r2SCAN predicts that Cd4Se2STe (Pmm2) (-3% uniaxial strain along [100]) has a hole conductivity effective mass (directional harmonic mean) of 0.498 mₑ, a strain energy of 4.063 meV/atom and a tension-positive uniaxial stress of -1.393 GPa. r2SCAN predicts that MoVTi2Se8 (P2/m) (on the lattice of MoVSn2Se8) has a theoretical E_gap of 0.00 eV. optB86b-vdW gives monoclinic Mo3ReS5Se3 (No. 6) (+0.75% (001) biaxial strain) an electronic DOS in a window of about ±0.4 eV centered on the Fermi energy of 0.270 states/eV per atom. r²SCAN+D3(BJ) gives hexagonal W2MoReS8 (No. 187) (at 2 GPa) an electronic DOS in a window of about ±0.4 eV centered on the Fermi energy of 0.274 states/eV per atom. PBE gives tetragonal FeCo2Ni (No. 99) a magnetic moment of 1.63 μB per atom. SevenNet-l3i5 (machine-learned potential) predicts that monoclinic ordered Si0.5Sn0.5 (No. 8) (uniaxial [010] strain of -3%) has a volume of 26.9 A^3/atom. PBEsol gives B2 MnNi (No. 221) a volume of 11.8 A^3/atom. When it is measured, the volume is 13.23 Å³/atom (diffraction). rev-vdW-DF2 gives tetragonal MgGe2O3 (No. 99) a hole conductivity effective mass (directional harmonic mean) of 1.344 mₑ. MACE-MPA-0 (machine-learned potential) gives Fe2Co3Pd3 (Pmmm) a G_Hill of 81.82 GPa and a Hill-averaged Young's modulus of 211.9 GPa. r²SCAN+rVV10 predicts that zincblende gallium mononitride has a theoretical E_gap of 2.13 eV. Measurements on GaN (F-43m) find a band gap of 3.3 eV (cubic). WC gives cubic lead(II) titanate a volume of 12.2 A^3/atom. When PbTiO3 (P4mm) is measured, the volume is 12.68 Å³/atom (298 K, diffraction). LDA gives an ultrathin sheet of germanium(II) sulfide an E_vac − E_CBM of 3.49 eV.